Computed values

Calculations on ordered In₀.₈Al₀.₂As₀.₆Sb₀.₄ (space group R3m) ((0001)-plane biaxial strain: -0.75%) with HSE06 yield a calculated Eg of 0.00 eV.
In experiments on NbN (hexagonal epsilon-NbN, P63/mmc) at ambient pressure, the Poisson's ratio is 0.272 (ceramic, 300 K, ultrasonic interferometry), the longitudinal speed of sound is 8.77 km/s (ceramic, 300 K, ultrasonic interferometry), the transverse speed of sound is 4.91 km/s (ceramic, 300 K, ultrasonic interferometry) and the Debye temperature is 738 K (ceramic, 300 K, from elastic constants, ultrasonic interferometry). With PET-OMAD-S (machine-learned potential), we obtain for WC-type NbN (space group P-6m2) (at 5 GPa) a single-crystal elastic constant C44 of 195.7 GPa, a Hill-averaged Poisson ratio of 0.245, a longitudinal wave speed cL in a polycrystal of 8.275 km s⁻¹, a polycrystalline transverse sound velocity of 4.811 km s⁻¹ and a ΘD (elastic) of 726.0 K.
Calculations on HfSi₇ (space group Fm3̄m) with OFR2 yield a volume per atom of 14.8 Å³/atom.
Calculations on wurtzite-stannite MgCu₂SiSe₄ (-2.4% [010] uniaxial strain) with PBEsol (remark: without LO-TO splitting) yield a maximum zone-center phonon frequency (no LO-TO splitting) of 418 cm⁻¹.
With rev-vdW-DF2, we obtain for BaScAgS₂Se (space group Cmcm) a calculated smallest valence-to-conduction band gap at the same k-point of 1.149 eV.
With LDA, we obtain for W₂VS₅Te (space group Cm) an electronic density of states near the Fermi level (within about 0.2 eV) of 0.431 states/eV per atom and a largest local spin magnetic moment μ_spin of 0.000 Bohr magnetons.
Calculations on Cu₂Si (space group Immm) with LDA yield an electronic density of states near the Fermi level (within about 0.2 eV) of 0.254 states/eV per atom, a Fermi velocity averaged over the Fermi surface of 8.911 10⁵ m/s and a total-energy difference E − E_P6̄2m of -11.92 meV/atom.
Calculations on IrIn6 (space group P4/mmm) with LDA (remark: doubtful) yield an electronic density of states near the Fermi level (within about 0.2 eV) of 0.489 states/eV per atom.
With MACE-MPA-0 (machine-learned potential), we obtain for Hf₂Pd₃Ag (space group P4mm) a volume per atom of 17.7 Å³/atom.
Calculations on Lu₃Se₂SF₃ (space group R32) with PBEsol yield an E_f of -2.79 eV per atom.
With PBEsol, we obtain for ZrTaNb₂N₄ (space group Pmm2) a calculated Eg of 0.00 eV.
Calculations on GaAl4N5 (space group I-4) (at 10 GPa) with r2SCAN yield a calculated Eg of 4.00 eV.
With rVV10, we obtain for NiCuAl₂ (space group I4̄m2) an electronic density of states near the Fermi level (within about 0.2 eV) of 0.331 states/eV per atom and a Fermi velocity averaged over the Fermi surface of 6.914 10⁵ m/s.
With PBEsol, we obtain for AcCuOTe (space group P4/nmm) ((001)-plane biaxial strain: -1%) a volume per atom of 20.8 Å³/atom.
Calculations on HfZrTiS₆ (space group P312) with HSE06+D3(BJ) yield a calculated Eg of 1.07 eV.
Calculations on CdZnAl4O8 (space group F-43m) with r2SCAN (remark: doubtful) yield a directionally averaged lattice thermal conductivity κL at room temperature of 10.94 W/(m·K) and an average lattice thermal conductivity of the isotopically pure crystal at room temperature of 11.16 W/(m·K).